{"formula": "TaS", "sg": "P-6m2, no. 187", "xc": "r2SCAN", "current spin polarisation (positive for majority spin) [%]": 0.00, "minimum plasma energy ħω_p over all directions [eV]": 6.28, "largest plasma energy ħω_p along any direction [eV]": 8.03, "ρλ product [10⁻¹⁶ Ω m²]": 7.4, "ρλ along the best axis [10⁻¹⁶ Ω m²]": 5.8, "ρλ figure of merit along the least favorable axis [10⁻¹⁶ Ω m²]": 8.5}
{"formula": "MgZnGe3Te5", "sg": "R3m, no. 160", "xc": "r²SCAN+rVV10", "D_calc [g cm⁻³]": 5.48, "energy relative to the most stable decomposition products [meV per atom]": 57, "cohesive energy (E_coh) [eV per atom]": 3.10}
{"formula": "BeAl2S4", "sg": "I-4", "xc": "r2SCAN", "shear modulus of elasticity [GPa]": 39, "Young's modulus E [GPa]": 97}
{"formula": "HgSi2O5", "sg": "P-1, no. 2", "xc": "r²SCAN0, of the electrons alone, at long wavelengths", "RI": 1.581, "n_max − n_min": 0.062}
{"formula": "TaRuOsIn", "sg": "F-43m", "xc": "r²SCAN+rVV10", "formation energy per atom [eV per atom]": -0.30}
{"formula": "Co3RhSn3Ge3Te6", "sg": "R-3", "xc": "r2SCAN", "D_calc [g cm⁻³]": 7.34, "energy relative to the most stable decomposition products [meV per atom]": 31, "cohesive energy (E_coh) [eV per atom]": 3.64}
{"formula": "Pr2O2S", "sg": "P-3m1, no. 164", "xc": "the free ion's multiplets", "effective paramagnetic moment μ_eff of the isolated f-electron ion at 300 K [μ_B]": 3.6}
{"formula": "Na2HfF6", "sg": "P-3m1, no. 164", "xc": "r²SCAN0", "mean atomic volume [Å3/atom]": 14.3}
{"formula": "Cd4AsP3", "sg": "P2_1, no. 4", "xc": "r²SCAN+rVV10", "formation energy per atom [eV per atom]": -0.13}
{"formula": "Sm4Ni2HfTiO12", "sg": "P2_1/m, no. 11", "xc": "a learned potential, harmonic, on a structure that the potential relaxed and DFT didn't", "lowest zone-center optical phonon frequency (MLIP, imaginary shown as negative) [cm^-1]": 58, "highest Γ-point phonon frequency without LO-TO splitting (machine-learning potential) [cm^-1]": 772, "minimum phonon frequency over cell-doubling q-points with a machine-learned interatomic potential (negative values denote imaginary frequencies) [cm^-1]": 40, "most negative phonon frequency (MLIP, 0 if no imaginary modes) [cm^-1]": 0, "upper limit of the phonon spectrum predicted by an ML potential [cm^-1]": 773, "mean phonon frequency ⟨ω⟩ (MLIP) [cm^-1]": 320}
{"formula": "Zn3InNS3", "sg": "R3m, no. 160", "case": "temperature: 300, grain: 20", "xc": "Boltzmann equation in r²SCAN+rVV10", "average κ_L at 300 K (BTE, r2SCAN) [W/mK]": 28.54, "smallest principal value of the lattice thermal conductivity tensor at 300 K from the Boltzmann transport equation with r²SCAN [W/mK]": 21.00, "ratio of κ_L in the most conductive direction to that in the least conductive at 300 K (Boltzmann transport, r²SCAN)": 1.54, "mean phonon Γ/ω at 300 K (r2SCAN BTE) [%]": 0.88, "coherence fraction κ_C/(κ_P + κ_C) at 300 K from r2SCAN BTE calculations [%]": 0.39, "direction-averaged lattice thermal conductivity κ_L for 20 nm grains at 300 K from dispersion-corrected r2SCAN [W/mK]": 4.36}
{"formula": "BaZn2Sb2", "sg": "Pnma", "case": "(012) surface", "xc": "r²SCAN+rVV10", "E_surf [J/m²]": 0.68}
{"formula": "P-AuBr", "expt.": "volume 28.02 Å³/atom (diffraction)", "xc": "HSEsol", "mean atomic volume [Å3/atom]": 29.1}
{"formula": "SrC2O2N2", "sg": "R3c", "xc": "r²SCANh", "formation energy per atom [eV per atom]": -1.37}
{"formula": "chalcopyrite ZnSnP2", "sg": "I-42d", "xc": "r2SCAN", "mean atomic volume [Å3/atom]": 22.6}
{"formula": "La3Cu3P4", "sg": "I-43d", "xc": "PBEsol", "magnetic moment [Bohr magnetons per atom]": 0.00}
{"formula": "Ag2BiHg2Al4SbTe6", "sg": "Pmm2, no. 25", "xc": "r2SCAN", "magnetic moment [Bohr magnetons per atom]": 0.00}
{"formula": "Pt2HfO6", "sg": "Pnnm", "xc": "r2SCAN", "D_calc [g cm⁻³]": 10.79, "energy relative to the most stable decomposition products [meV per atom]": 40, "cohesive energy (E_coh) [eV per atom]": 5.51}
{"formula": "Pt16Sn16S15", "sg": "R3, no. 146", "xc": "HSE06", "calculated energy gap [eV]": 0.88}
{"formula": "V2Cr2SiB6", "sg": "Cmmm", "xc": "a calculation of the electrons' pair interaction (RPA screening on LDA's bands)", "Coulomb parameter μ": 0.34}
{"formula": "TaVO5", "sg": "Cc, no. 9", "xc": "r²SCAN+U, an upper bound", "stabilisation energy of the polar phase relative to the non-polar reference [meV per atom]": 0.0, "ferroelectric switching barrier [meV per atom]": 0.0}
{"formula": "MgNiO2", "sg": "I4_1/amd, no. 141", "case": "temperature: 300", "xc": "Boltzmann equation in PET-OMat, on a structure that the potential relaxed and DFT didn't", "direction-averaged lattice thermal conductivity at 300 K from the phonon BTE with a machine-learning interatomic potential [W/mK]": 26.83, "lattice thermal conductivity along the most conductive direction at 300 K from the Boltzmann transport equation with a machine-learned potential [W/mK]": 27.35, "lattice contribution to the thermal conductivity at 300 K, minimized over direction (Boltzmann equation, ML interatomic potential) [W/mK]": 25.80, "ratio of κ_L along the most conductive direction to that along the least conductive at 300 K (Boltzmann transport, ML interatomic potential)": 1.06, "isotopically pure mean κ_L at 300 K (MLIP, BTE) [W/mK]": 27.40, "MLIP-BTE average phonon linewidth normalized by frequency at 300 K [%]": 1.43}
{"formula": "AgInTe2", "sg": "Pna21", "xc": "r²SCAN+rVV10", "shear modulus of elasticity [GPa]": 13, "Young's modulus E [GPa]": 36}
{"formula": "MgPt2Be2(201) surface", "sg": "P4/mbm, no. 127", "xc": "r2SCAN", "E_vac − E_F [eV]": 4.47}